| Compound | Symmetry | System | Functional | Result | expt. |
|---|---|---|---|---|---|
| sc As | - | - | MS2 | calculated band-gap energy 0.0 eV | As (Cmce): band gap 0.29 eV (quoted from a scanning tunnelling study) |
| Rh$_{6}$B$_{2}$Sn$_{5}$ | P-62m, #189 | uniaxial strain ∥ [11-20]: +0.8% | SevenNet-l3i5 (machine-learned potential) | V/N 17 Å^3/atom | unstrained Rh6B2Sn5 (P-62m): volume 15.92 Å³/atom (diffraction) |